CdZnSSe (P3m1) / Stillinger-Weber (force field) / cell volume per atom 23.6 Å^3/atom
Ga$_{3}$In$_{3}$Se$_{4}$Te$_{2}$ (Cm) / PET-OMat-S+D3(BJ) (machine-learned potential) / cell volume per atom 28.8 Å^3/atom
NbSSe$_{7}$TaW$_{2}$ (Pm) / GFN1-xTB (tight binding) / cell volume per atom 18.2 Å^3/atom
Al2GaAs3 (I-4m2) / PET-MAD-S 1.6 (machine-learned potential) / cell volume per atom 22.9 Å^3/atom
AlAs$_{3}$In$_{5}$P$_{3}$ (Cm) / DFT-PBE / cell volume per atom 26.7 Å^3/atom
CK$_{6}$Se (C2/m) / DFT-PBEsol (remark: doubtful) / cell volume per atom 43.1 Å^3/atom
cubic perovskite Br$_{3}$CaCs / PET-OMat-S+D3(BJ) (machine-learned potential) / cell volume per atom 36.8 Å^3/atom
Hf$_{5}$N$_{5}$OS (Cm) / DFT-PBE / cell volume per atom 13.1 Å^3/atom
rutile MoO2 (P42/mnm) / DFT-PBEsol / cell volume per atom 10.8 Å^3/atom [lab value: volume 11.02 Å³/atom (diffraction)]
B1 CNb / DFT-PBE / cell volume per atom 11.3 Å^3/atom [lab value: volume 11.16 Å³/atom (diffraction)]
Ru$_{2}$SSb$_{2}$Te (P2$_{1}$) / PET-OMat-S (machine-learned potential) / cell volume per atom 20.7 Å^3/atom
CdHfO$_{3}$ (R3c) / DFT (r2SCAN) / cell volume per atom 12.8 Å^3/atom
B$_{3}$CaLiMg$_{3}$N$_{6}$ (R$\bar{3}$m) / PET-OMat-S (machine-learned potential) / cell volume per atom 10.9 Å^3/atom
K$_{3}$Pd$_{6}$RbTe$_{8}$ (C2) / DFT-PBE / cell volume per atom 31.8 Å^3/atom
CsKSn4Cl10 (I422) / DFT-PBE / cell volume per atom 31.5 Å^3/atom
In$_{2}$MgN$_{2}$ (R$\bar{3}$m) / DFT-PBE / cell volume per atom 15.0 Å^3/atom
c-BP / DFT-PBE / cell volume per atom 11.8 Å^3/atom [lab value: volume 11.68 Å³/atom (diffraction)]
Zr4Co2FeNiIn2 (Amm2) / PET-OMat-S (machine-learned potential) / cell volume per atom 17.2 Å^3/atom
N$_{4}$NbO$_{4}$Ta$_{3}$ (Cm) / vdW-DF-cx / cell volume per atom 13.5 Å^3/atom
AgCo$_{2}$Cu$_{2}$ (C2/m) / MACE-MPA-0 (machine-learned potential) / cell volume per atom 12.9 Å^3/atom
GeSe$_{4}$Sn (P2/m) / PBE+D3(BJ) / cell volume per atom 23.7 Å^3/atom
CuI (P3m1) / PET-MAD-S 1.6+D3(BJ) (machine-learned potential) / cell volume per atom 25.9 Å^3/atom [lab value: CuI (F-43m): volume 29.08 Å³/atom (diffraction)]
zinc-blende InSb (F-43m) / DFT-PBE / cell volume per atom 36.5 Å^3/atom [lab value: volume 33.98 Å³/atom (diffraction)]
ScIn2N3 (Immm) / DFT (r2SCAN) / cell volume per atom 12.3 Å^3/atom
Ga$_{9}$In$_{2}$N$_{12}$Y (P1) / PET-OMat-S (machine-learned potential) / cell volume per atom 12.9 Å^3/atom
N$_{2}$VW (Imm2) / DFT-PBE / cell volume per atom 9.5 Å^3/atom
AlO$_{3}$Y (R$\bar{3}$c) / MACE-MPA-0 (machine-learned potential) / cell volume per atom 10.4 Å^3/atom [lab value: AlO3Y (P63/mmc): volume 12.34 Å³/atom (diffraction)]
O$_{8}$TiZr$_{3}$ (C222) / rigid-ion Morse (force field) / cell volume per atom 13.6 Å^3/atom
BiNaS$_{2}$ (Fdd2) / DFT-PBEsol / cell volume per atom 22.9 Å^3/atom
GeSi$_{8}$Sn (Cm) / MACE-MPA-0 (machine-learned potential) / cell volume per atom 22.1 Å^3/atom
α-OPb / rev-vdW-DF2 / cell volume per atom 20.5 Å^3/atom [lab value: volume 19.64 Å³/atom (2 K, diffraction)]
TiMoSi2 (Pmn21) / DFT-PBE / cell volume per atom 14.6 Å^3/atom